Computed values

| Compound | Symmetry | observed | Theory | Volume [Å³ per atom] |
|---|---|---|---|---|
| Ga2GeTe4 | P-3m1 | - | r2SCAN | 32.0 |
| rock-salt ScS | #225 | volume = 17.23 Å³/atom (diffraction) | r2SCAN+rVV10 | 17.5 |
| NiAs-type RhTe | - | volume = 19.51 Å³/atom (diffraction) | r2SCAN | 20.0 |
| tetragonal AcAsTe3S | #129 | - | r2SCAN+rVV10 | 28.9 |
| tetragonal BaAu2S8O28 | #97 | - | r2SCAN+rVV10 | 15.7 |
| cubic Rb2AgAsCl6 | #225 | - | HSE06 | 28.1 |
| wurtzite-stannite Cu2CdGeS4 | #31 | volume = 19.85 Å³/atom (diffraction) | r2SCAN | 19.8 |
| InAlS3 | Cmc21 | - | r2SCAN+rVV10 | 22.3 |
| Lu2Zr3O9 | P1 | - | r2SCAN | 12.2 |
| trigonal Ag3AsI6 | #147 | - | r2SCAN+rVV10 | 35.6 |
| trigonal PdTi3S6 | #157 | - | r2SCAN | 19.0 |
| cubic RbAgTa2O6 | #225 | - | r2SCAN | 12.8 |
| TiPtSi | Pnma | - | r2SCAN | 14.8 |
| rhombohedral C3H3O3N3 | #155 | - | optB86b-vdW | 10.0 |
| tetragonal LiCuP | #129 | - | PBEsol | 13.6 |
| orthorhombic La3CuGe2 | #62 | - | r2SCAN | 26.9 |